Calculations on MoReS2Se2 in P-6m2, no. 187 with optB88-vdW yield a near-Fermi-level density of states (DOS, window half-width ≈ 0.2 eV) of 0.484 states/eV per atom.
Calculations on ordered Sn0.5Ge0.5 in Fm-3m, no. 225 with PBE yield an average volume per atom of 24.3 Å3/atom.
With PBEsol, we obtain for 2H-SiC in P63mc a unit-cell edge length a of 3.078 Å, a unit-cell parameter c of 5.051 Å, a ρ of 3.214 g cm⁻³, a mean NN distance of 1.884 Å, a shortest center-to-vertex distance in the C coordination polyhedron of 1.884 Å and a longest C–neighbour distance in the first coordination sphere of 1.898 Å. As measured, it has a = 3.08 Å (2H, approximate value) and a density of 3.2 g/cm³ (2H wurtzite, single crystal, X-ray density, X-ray diffraction).
With HSE06@PBE, we obtain for GaAlO3 in R-3c, no. 167 a computed smallest direct gap of 4.769 eV. As measured, GaAlO3 (alloy, R-3c) has a band gap of 6.45 eV (film, XPS energy-loss onset).